Simulation summary

At the r2SCAN level, AuAgP$_3$ [C2/m, monoclinic] shows a calculated density of 6.84 g/cc, an energy relative to competing phases of -7 meV per atom and an atomisation energy per atom of 3.40 eV/atom.
According to r2SCAN, Ti5Si3C [P63/mcm] has a V/N of 13.8 Å³/atom.
At the r2SCAN level, Fe$_2$CaO$_2$S$_2$ [P2$_1$/c, monoclinic] shows a calculated density of 3.25 g/cc and an atomisation energy per atom of 4.89 eV/atom.
According to r2SCAN+rVV10, PaOF$_3$ [C2/m, monoclinic] has a net magnetization of 0.00 μB per atom.
At the r2SCAN level, ordered Li$_2$PtSn$_{0.5}$Si$_{0.5}$ [P$\bar{4}$m2, tetragonal] shows a calculated density of 8.30 g/cc, an atomisation energy per atom of 3.89 eV/atom and an electronic DOS g(E$_F$) of 0.31 per eV per atom.
At the r2SCAN level, IrEuSi$_3$ [I4mm, tetragonal] shows a net magnetization of 0.00 μB per atom.
According to PBE, Zr2Ni3Si4 [Cmce] has a calculated density of 6.30 g/cc, an energy relative to competing phases of -3 meV per atom, an atomisation energy per atom of 5.79 eV/atom and an electronic DOS g(E$_F$) of 0.40 per eV per atom.
According to DD-r2SCANH, dittmarite-type KMgPO$_4$·H$_2$O has a computed bandgap of 9.58 eV.
According to a test of r2SCAN+U's magnetic order (no splitting calculated), TaCrBa$_2$O$_6$ [P6$_3$/mmc, hexagonal] has a mean altermagnetic spin-splitting energy calculated with the HSE06 hybrid functional of 0.000 eV.
According to r2SCAN, Rh$_4$Co$_3$Nb [P4/mmm, tetragonal] has a ΔH$_f$ of -0.18 eV/atom.
According to G0W0 with the Bethe-Salpeter equation (from r2SCAN), BaSi$_6$ON$_8$ [Imm2, orthorhombic] has a computed E$_g$^opt (G0W0+BSE) of 5.79 eV, a G0W0-BSE energy of the first direct exciton of 5.88 eV and a computed E$_b$ of the optical-gap exciton of 0.64 eV.
At the r2SCAN level, RaTe$_2$ [C2/c, monoclinic] (temperature: 300, doping: 20) shows a computed signed energy gap E$_g$ including SOC (negative for overlapping bands) of 0.41 eV.
According to r2SCAN, Ga$_2$BO$_3$F$_3$ [P31c, trigonal] has a calculated density of 4.97 g/cc, an energy relative to competing phases of 4 meV per atom and an atomisation energy per atom of 5.16 eV/atom.
According to DD-r2SCANH with spin-orbit coupling, Lu$_2$TeO$_6$ [P321, trigonal] has a computed bandgap of 6.42 eV.
At the HSE06 level, TaCu$_3$SeS$_3$ [R3m, rhombohedral] shows a computed bandgap of 1.95 eV.
As measured, TeBr4 (monoclinic, C2/c) has a density of 4.31 g/cm³ (288 K). At the r2SCAN+D4 level, TeBr$_4$ [I$\bar{4}$3m, cubic] shows a calculated density of 4.22 g/cc and an energy relative to competing phases of -121 meV per atom.
At the r2SCAN level, MnAsO$_4$·H$_2$O [C2/c, monoclinic] shows a calculated density of 3.67 g/cc, an energy relative to competing phases of -27 meV per atom and an atomisation energy per atom of 4.25 eV/atom.
According to r2SCAN, Gd$_2$RbCl$_7$ [Cmmm, orthorhombic] has a computed bandgap of 3.51 eV.
At the r2SCAN level, ordered Cs$_{0.5}$Rb$_{0.5}$AlF$_4$ [P4/mmm, tetragonal] shows a ΔH$_f$ of -3.61 eV/atom.
According to r2SCAN, AcNaO$_2$ [I4$_1$/amd, tetragonal] has a ΔH$_f$ of -2.80 eV/atom.
According to r2SCAN, ReNbTaB [Amm2, orthorhombic] has a V/N of 13.8 Å³/atom.
According to r2SCAN+rVV10, SiAs$_2$ [P$\bar{3}$, trigonal] has a net magnetization of 0.00 μB per atom.
According to HSE06, AlTlSe$_2$ [I4/mcm, tetragonal] has a ΔH$_f$ of -0.85 eV/atom.
In experiments on GaSe (P63/mmc), the volume is 24.24 Å³/atom (diffraction). At the HSE06+D3 level, beta-GaSe [P63/mmc] shows a V/N of 23.7 Å³/atom.